scandium sodium telluride (ScNaTe2) (P-3m1, #164)
functional: GGA-PBEsol
average volume per atom: 28.2 Å³/atom

francium silver sulfide (FrAg3S2) (P-3m1, #164)
functional: r²SCAN
average volume per atom: 32.5 Å³/atom

intermetallic CrIr3 (Pm-3m, #221), ε_biax = -0.75% in the (110) plane
functional: GGA-PBEsol
average volume per atom: 13.3 Å³/atom

cadmium tin oxide (Cd2Sn3O8) (C2/m, #12), at a pressure of 3 GPa
functional: SevenNet-0 (machine-learned potential)
average volume per atom: 13.8 Å³/atom

BaPtSnSi2 (I4mm)
functional: optB86b-vdW
average volume per atom: 22.2 Å³/atom

MgTl2SiSe4 (I-42m, #121), ε_biax = -1% in the (001) plane
functional: PET-OMAD-S (machine-learned potential)
average volume per atom: 25.3 Å³/atom

intermetallic Ag4Al3 (Immm, #71), ε_biax = -1% in the (001) plane
functional: BEEF-vdW
average volume per atom: 17.1 Å³/atom

zirconium niobium nitride (ZrNb2N3) (P4/nmm, #129)
functional: GGA-PBEsol
average volume per atom: 10.9 Å³/atom

Cu2Sc2SeSTe2 (C2, #5)
functional: MACE-MPA-0+D3(BJ) (machine-learned potential)
average volume per atom: 21.0 Å³/atom

Cd8S6TeSe (Pm, #6)
functional: r²SCAN0+SOC
average volume per atom: 26.6 Å³/atom

intermetallic WPt5 (P-62m, #189), +2% [1-100] uniaxial strain
functional: r²SCAN
average volume per atom: 15.4 Å³/atom

MgHg3O4 (Cmmm)
functional: GGA-PBEsol
average volume per atom: 13.2 Å³/atom

calcium silver gold phosphide (Ca4Ag3AuP4) (Imm2, #44)
functional: mBEEF
average volume per atom: 21.2 Å³/atom

lithium niobate-type MgTiO3, ε_biax = -1% in the (10-10) plane
functional: LDA
average volume per atom: 9.8 Å³/atom
experiment: unstrained MgTiO3 (R-3): volume 10.26 Å³/atom (diffraction)

intermetallic CdIn5 (P4/mmm, #123)
functional: GGA-PBEsol
average volume per atom: 24.8 Å³/atom

beryllium cadmium selenide (BeCdSe2) (Pmn21, #31)
functional: r²SCAN
average volume per atom: 22.3 Å³/atom

titanium iridium silicide (Ti2IrSi2) (Immm, #71)
functional: vdW-DF2
average volume per atom: 15.7 Å³/atom

RhCuTe4 (P2/m), at 8 GPa
functional: GGA-PBEsol
average volume per atom: 21.2 Å³/atom

yttrium scandium carbide (YSc3C2) (R-3m, #166)
functional: GGA-PBEsol
average volume per atom: 18.6 Å³/atom

CsGeO6I (P312, #149)
functional: HSE06
average volume per atom: 16.8 Å³/atom

BaCu2TiTe3Se (P1, #1)
functional: r²SCAN
average volume per atom: 30.4 Å³/atom

RuAl2 (Fddd)
functional: MS1
average volume per atom: 13.8 Å³/atom

YBiO4 (C2/c)
functional: GGA-PBEsol
average volume per atom: 13.0 Å³/atom

α′-CoFe, ε_biax = +2.4% in the (110) plane
functional: r²SCAN-L
average volume per atom: 11.7 Å³/atom
experiment: unstrained CoFe (Pm-3m): volume 11.66 Å³/atom (diffraction)